KNaAsH [P3m1, No. 156]; DFT-PBEsol (remark: doubtful); average ε$_{∞}$ 5.622; long-wavelength refractive index n$_{∞}$ averaged over polarisation directions 2.371
K$_{3}$GeSe$_{3}$ [C2/m, No. 12], (010) biaxial strain, ε = -1.2%; optB86b-vdW; calculated energy gap 1.94 eV
Ti2MoNbC4 [P4mm]; OFR2; volume per atom 10.4 Å³/atom
Ag$_{2}$O$_{3}$ [Fdd2, No. 43], (100) biaxial strain, ε = -2%; r2SCAN0; calculated minimum direct band gap 3.111 eV; energy relative to the unstrained structure 6.538 meV per atom; average in-plane stress (tensile positive) -4.347 GPa
BN [F-43m], -1% biaxial strain in the (111) plane; mTASK; calculated minimum direct band gap 10.87 eV [measured: BN (hexagonal (h-BN), P63/mmc): smallest direct gap 6.45 eV (film, doped, 300 K, photocurrent excitation spectroscopy)]
VPt [P4/mmm, No. 123], (100) biaxial strain, ε = +4.5%; PET-OMat-S (machine-learned potential); energy relative to the unstrained structure 85.70 meV per atom; average in-plane stress (tensile positive) 19.79 GPa
Ag$_{2}$GaAlS$_{4}$ [I-4, No. 82]; PBEsol+D3; hole effective mass (harmonic mean over directions) 0.546 m₀
UCdNAs [R-3m, No. 166]; DFT-HSE06; calculated energy gap 0.00 eV
LaSr$_{4}$ [R-3m, No. 166]; AM05 (remark: without LO-TO splitting); highest-frequency Γ mode without LO–TO splitting 110 cm⁻¹
antiperovskite Mg$_{3}$NBi, 15 GPa; GAM; volume per atom 15.3 Å³/atom
Te$_{2}$O$_{2}$SeS [Pm, No. 6]; MACE-MPA-0+D3(BJ) (machine-learned potential); volume per atom 20.5 Å³/atom
Hg$_{2}$V$_{2}$O$_{7}$ [C2/m, No. 12]; DFT (LDA); calculated minimum direct band gap 1.969 eV
ZnTe, 2 GPa; DFT-HSE06; calculated minimum direct band gap 2.429 eV [measured: ZnTe (F-43m) at ambient pressure: band gap 2.39 eV (2 K)]
C$_{2}$GeSi$_{7}$ [R3m, No. 160]; PBEsol+SOC (remark: doubtful: it includes the strain energy of another functional's geometry); E$_{f}$ 0.30 eV per atom
Cu2ZrP2 [P-3m1]; HSE12; volume per atom 15.5 Å³/atom
HfNiP [P6$_{3}$/mmc, No. 194]; DFT-PBEsol; out-of-plane (c-axis) ρλ product 10.22 10⁻¹⁶ Ω m²